Calculated properties

AgScSe2 (space group No. 113) was studied in PBEsol, where its volume per atom equals 21.0 Å^3/atom.
Mg3O8Sn5 (space group No. 99) was studied in rVV10, where its volume per atom equals 17.3 Å^3/atom.
Within r2SCAN, AuCuF6 (space group No. 148) is found to have a volume per atom of 13.8 Å^3/atom.
ZnTeO3 (space group Pnma) was studied in r2SCAN, where its volume per atom equals 12.2 Å^3/atom. Measurements on ZnTeO3 (Pbca) find a volume of 14.46 Å³/atom (diffraction).
Lu3Ru2Ni (space group P4/mmm) was studied in PET-OMat-S (machine-learned potential), where its volume per atom equals 18.2 Å^3/atom.
Mg2Te5Zn3 (space group No. 119) was studied in PET-OMat-S (machine-learned potential), where its volume per atom equals 31.5 Å^3/atom.
Na2O12Sc2SnTi3 (space group No. 146) was studied in r2SCAN, where its volume per atom equals 11.2 Å^3/atom.
Within rVV10, Nb2WSe6 (space group C2/m) is found to have a volume per atom of 22.6 Å^3/atom.
Mo2S2SeTe (space group No. 12) was studied in rVV10, where its volume per atom equals 21.5 Å^3/atom.
B2La4N5 (space group No. 12) was studied in SevenNet-l3i5 (machine-learned potential), where its volume per atom equals 15.0 Å^3/atom.
MoN3Zr2 (space group No. 11) was studied in rMS-RPBEl, where its volume per atom equals 11.4 Å^3/atom.
Within PET-OMat-S (machine-learned potential), Li6Pt (space group No. 12) is found to have a volume per atom of 15.9 Å^3/atom.
Within r²SCAN+D3(BJ), Br4MnPb (space group No. 10) is found to have a volume per atom of 31.0 Å^3/atom.
AuBi2Ni (space group No. 164) was studied in r2SCAN, where its volume per atom equals 22.5 Å^3/atom.
Within r2SCAN, Cd6Fe (space group No. 63) is found to have a volume per atom of 20.5 Å^3/atom.
Within PBEsol, FeGa2Ni5 (space group No. 139) is found to have a volume per atom of 11.2 Å^3/atom.
Within r2SCAN, Ge6VZr2 (space group No. 21) is found to have a volume per atom of 16.9 Å^3/atom.
Within r2SCAN, CoMn2S4 (space group No. 12) (remark: not the ground state; doubtful: the cell isn't fully relaxed) is found to have a volume per atom of 16.4 Å^3/atom.
Within PET-OMAD-S+D3(BJ) (machine-learned potential), AgAs2CuGa4Te4 (space group No. 21) is found to have a volume per atom of 25.5 Å^3/atom.
BaH4NiSr (space group No. 63) was studied in PET-OMat-S (machine-learned potential), where its volume per atom equals 16.2 Å^3/atom.
BaAs3 (space group C2/m) was studied in PET-OMat-S (machine-learned potential), where its volume per atom equals 29.2 Å^3/atom.
Co2Ir3RhRu4 (space group No. 5) was studied in PET-OMat-S (machine-learned potential), where its volume per atom equals 13.5 Å^3/atom.
Au3Pt5Ti (space group No. 44) was studied in PBEsol, where its volume per atom equals 15.6 Å^3/atom.
Within SevenNet-0 (machine-learned potential), Fe5Co (space group P-1) is found to have a volume per atom of 11.4 Å^3/atom.
Within OFR2, A15 triniobium aluminide (space group No. 223) is found to have a volume per atom of 17.1 Å^3/atom.
Within TM, Ni3CuAl2 (space group P4/mmm) is found to have a volume per atom of 11.4 Å^3/atom.
Within PET-OMat-S (machine-learned potential), WP2 (tungsten diphosphide) (space group No. 12) is found to have a volume per atom of 14.9 Å^3/atom. When it is measured, the volume is 14.60 Å³/atom (diffraction).
Within PBEsol, OSc3Sn (space group No. 127) is found to have a volume per atom of 17.0 Å^3/atom.
As4BeMgSi2 (space group No. 82) was studied in HSE06, where its volume per atom equals 21.0 Å^3/atom.
Within SevenNet-l3i5 (machine-learned potential), InAl4N2P3 (space group R3m) is found to have a volume per atom of 17.4 Å^3/atom.
Within PBEsol, MoSi2Ta2Zr (space group No. 42) is found to have a volume per atom of 16.1 Å^3/atom.
MoNi2V4W (space group No. 65) was studied in HSE06, where its volume per atom equals 13.0 Å^3/atom.